{"compound": "RbLuSe2", "space_group": "R-3m", "method": "DFT (PBEsol)", "modulus of rigidity (Hill average) [GPa]": 25.64, "aggregate Young's modulus Y (VRH) [GPa]": 63.56, "elastic constant C11 [GPa]": 77.79, "elastic constant C12 [GPa]": 20.52, "elastic constant C13 [GPa]": 23.56}
{"compound": "C4Si3Ti", "space_group": "P-4m2, No. 115", "method": "r2SCAN meta-GGA", "remark": "doubtful", "conduction-band effective mass [m₀]": 0.38}
{"compound": "Al3As2InSb2", "space_group": "Amm2, No. 38", "method": "HSE06 hybrid DFT", "remark": "without LO-TO splitting", "top zone-centre optical mode [cm-1]": 347}
{"compound": "AlAsGa2P2", "space_group": "Cm, No. 8", "method": "PET-OMAD-S (machine-learned potential)", "bulk modulus K [GPa]": 74}
{"compound": "molybdenum vanadium nitride (MoVN)", "space_group": "P3m1, No. 156", "method": "r2SCAN meta-GGA", "ρ [g/cm³]": 7.822, "avg. NN distance r_NN [Å]": 2.025, "unit cell dimension a [Å]": 2.951, "unit-cell parameter c [Å]": 4.530, "average distance from the Mo site to its 3 nearest neighbors [Å]": 2.126}
{"compound": "CN2Ta2Zr", "space_group": "P3m1, No. 156", "method": "HSE06 hybrid DFT", "bulk modulus K [GPa]": 320}
{"compound": "CdCs2La2Se6Zn", "space_group": "Amm2, No. 38", "system": "on the lattice of Cs2La2ZnCdTe6", "method": "ωB97X", "calculated bandgap energy [eV]": 7.2}
{"compound": "ScCuAg", "space_group": "I4mm", "method": "SCAN", "formation enthalpy [eV atom⁻¹]": -0.3}
{"compound": "lanthanum platinum silicide (LaPt2Si2)", "space_group": "I4/mmm, No. 139", "method": "WC", "V/N [Å³/atom]": 18}
{"compound": "indium gallium antimonide (InGa3Sb4)", "space_group": "Pmm2, No. 25", "method": "HSE06 hybrid DFT", "V/N [Å³/atom]": 30}
{"compound": "HgSeTe2Zn2", "space_group": "Imm2, No. 44", "method": "r2SCAN meta-GGA", "hole effective mass (harmonic mean over directions) [m₀]": 0.151}
{"compound": "SSc2Se2", "space_group": "Immm, No. 71", "system": "+3% biaxial strain in the (001) plane", "method": "MS0", "V/N [Å³/atom]": 25}
{"compound": "Pd2AgSn", "space_group": "Fm-3m", "method": "PBEsol+DMFT", "calculated bandgap energy [eV]": 0.0}
{"compound": "calcium thorium bromide (CaThBr6)", "space_group": "C2/m, No. 12", "method": "HSE06+D3(BJ)", "V/N [Å³/atom]": 34}
{"compound": "Zr2FeRh intermetallic", "space_group": "P4/mmm, No. 123", "method": "r2SCAN meta-GGA", "net spin moment [μB/atom]": 0.2}
{"compound": "MgLa3O", "space_group": "Pm-3m", "method": "DFT (PBEsol)", "modulus of rigidity (Hill average) [GPa]": 34.24, "aggregate Young's modulus Y (VRH) [GPa]": 86.57, "elastic constant C11 [GPa]": 110.3, "elastic constant C12 [GPa]": 36.66, "elastic constant C44 [GPa]": 32.61, "ħω_p (directional average) [eV]": 4.632}
{"compound": "Ti4Zn intermetallic", "space_group": "I4/mmm, No. 139", "method": "r²SCAN+SOC", "N(E) within ~0.4 eV of E_F [states/eV per atom]": 1.149}
{"compound": "Al6PAs3Sb2", "space_group": "P3m1", "method": "DFT (PBEsol)", "bulk modulus K [GPa]": 66}
{"compound": "niobium molybdenum carbide (Nb5Mo3C4)", "space_group": "Cm, No. 8", "method": "r2SCAN meta-GGA", "N(E) within ~0.4 eV of E_F [states/eV per atom]": 0.418, "maximum zone-centre vibrational frequency of the computational cell [cm-1]": 656.1, "mixing enthalpy with respect to P-3m1 Mo2C and P-3m1 Nb2C [meV atom⁻¹]": -23.49}
{"compound": "Sr2PtO4", "space_group": "Cmmm", "method": "r2SCAN meta-GGA", "V/N [Å³/atom]": 17}
{"compound": "BGa3P4", "space_group": "Pmm2, No. 25", "method": "PBEsol+D3(BJ)", "calculated bandgap energy [eV]": 0.8}
{"compound": "BeCd3S2Se2", "space_group": "R3m, No. 160", "method": "r²SCAN+rVV10", "remark": "doubtful: it includes the strain energy of another functional's geometry", "formation enthalpy [eV atom⁻¹]": -0.8}
{"compound": "As2BGa2Sb", "space_group": "Imm2, No. 44", "method": "PET-OMat-S+D3(BJ) (machine-learned potential)", "Debye temperature from elastic constants [K]": 341.9}
{"compound": "In2Te", "space_group": "Cmcm", "method": "DFT (PBEsol)", "V/N [Å³/atom]": 29}
{"compound": "Pt2Ni2CuRu3 intermetallic", "space_group": "Fmmm, No. 69", "system": "+2% biaxial strain in the (001) plane", "method": "PET-MAD-S 1.6 (machine-learned potential)", "V/N [Å³/atom]": 13}
{"compound": "cadmium zinc sulfide (CdZn4S5)", "space_group": "R3m, No. 160", "system": "+3.6% shear strain between [0001] and [11-20]", "method": "HSE06 hybrid DFT", "calculated bandgap energy [eV]": 2.7, "measured": "CdZn4S5 (alloy, F-43m): band gap = 3.25 eV (film, 190 nm, optical absorption)"}
{"compound": "Y2PtCu intermetallic", "space_group": "Amm2, No. 38", "method": "HSE06 hybrid DFT", "formation enthalpy [eV atom⁻¹]": -0.9}
{"compound": "wurtzite AlN", "system": "+1% uniaxial strain along [0001]", "method": "DFT (PBEsol)", "E_strained − E_unstrained [meV atom⁻¹]": 1.010, "uniaxial tensile stress (negative in compression) [GPa]": 3.187}
{"compound": "Hf4ZrTiN4", "space_group": "P2/m", "method": "r2SCAN meta-GGA", "formation enthalpy [eV atom⁻¹]": -1.6}
{"compound": "AgGeSe4Tl", "space_group": "I-4, No. 82", "system": "on the lattice of AgInGeSe4", "method": "vdW-DF-cx", "calculated direct band gap [eV]": 0.301}
{"compound": "LiF3", "space_group": "R-3m", "method": "r2SCAN meta-GGA", "remark": "doubtful: it relaxed to a cell whose proportions differ from the given one's by over 8%", "formation enthalpy [eV atom⁻¹]": -1.4}
{"compound": "bismuth indium sulfide (Bi2In2S)", "space_group": "R-3m, No. 166", "method": "HSE06 hybrid DFT", "calculated bandgap energy [eV]": 0.0}